Calculated properties

With DFT-LDA, we obtain for K6IrCrF12 (R-3m) (at 2 GPa) a computed energy gap of 2.15 eV. With GGA-PBE, we obtain for Sr2NbTiO6 (No. 123) (uniaxial strain ∥ [001]: +0.8%) a computed energy gap of 0.00 eV. With PBE0, we obtain for ordered HgSe0.5Te0.5 (No. 156) a computed energy gap of 0.00 eV. Calculations on LuInAl2O6 (Cm) (on the lattice of ScInAl2O6) with GGA-PBE yield a computed energy gap of 3.21 eV. With GGA-PBEsol, we obtain for platinum disulphide (PtS2) (No. 227) a computed energy gap of 1.23 eV. In the lab, PtS2 (P-3m1) shows a band gap of 0.7 eV (powder, quoted from Hulliger). With DFT-LDA, we obtain for GeTi2C2Sn (No. 156) a computed energy gap of 0.00 eV. With PBE0, we obtain for Sn2Ge5Si5 (No. 156) (remark: doubtful: the step to a band edge, which was taken from another method's bands, may not hold here) a computed energy gap of 0.73 eV. Calculations on ordered Al0.75In0.25 (No. 139) (ε_biax = +2% in the (001) plane) with r²SCAN yield a computed energy gap of 0.00 eV.